CaZn₂N₂ (P3̄m1, trigonal)
functional: DFT (LDA)
lattice parameter along the a axis: 3.383 Å
lattice constant c: 5.868 Å
measured: a = 3.464, c = 6.01 Å (powder X-ray diffraction)